DFT results

[r²SCAN] PdTe (space group P4_2/mmc): mean atomic volume = 27.3 Å3/atom; vs lab value: PdTe (P63/mmc): volume = 21.17 Å³/atom (diffraction)
[r2SCAN+rVV10] La3SbTe3 (space group R3c): mean atomic volume = 32.4 Å3/atom
[r2SCAN+rVV10] BiSbF (space group P-1): mean atomic volume = 24.5 Å3/atom
[r2SCAN+rVV10] Ga2TaTe5 (space group P2_1/m): mean atomic volume = 30.5 Å3/atom
[r2SCAN+rVV10] ZrSe4 (space group P21): mean atomic volume = 24.5 Å3/atom
[r2SCAN+rVV10] Ni3Te5 (space group C2/m): mean atomic volume = 21.4 Å3/atom
[r2SCAN+rVV10] Cu4(SO4)Se (space group P2_1/m): mean atomic volume = 13.0 Å3/atom
[r²SCAN] TiTa3N6 (space group Cm): mean atomic volume = 12.1 Å3/atom
[r2SCAN+U] Mg3Mo2O6 (space group C2/m): mean atomic volume = 10.7 Å3/atom
[r2SCAN+rVV10] Bi2TeS2 (space group Pnma): mean atomic volume = 28.3 Å3/atom
[HSE] CaNiScO4 (space group P2_1/c): mean atomic volume = 11.2 Å3/atom
[r²SCAN] Sc4InN5 (space group R-3m): mean atomic volume = 11.6 Å3/atom
[r²SCAN] In3SbS4 (space group Pnma): mean atomic volume = 25.1 Å3/atom
[r²SCAN] MgHfMn2 (space group I4/mmm): mean atomic volume = 17.8 Å3/atom
[r²SCAN] Sr3La2Sb4 (space group P4_12_12): mean atomic volume = 35.2 Å3/atom
[r²SCAN] TaMoO4 (space group I4_1md): mean atomic volume = 11.9 Å3/atom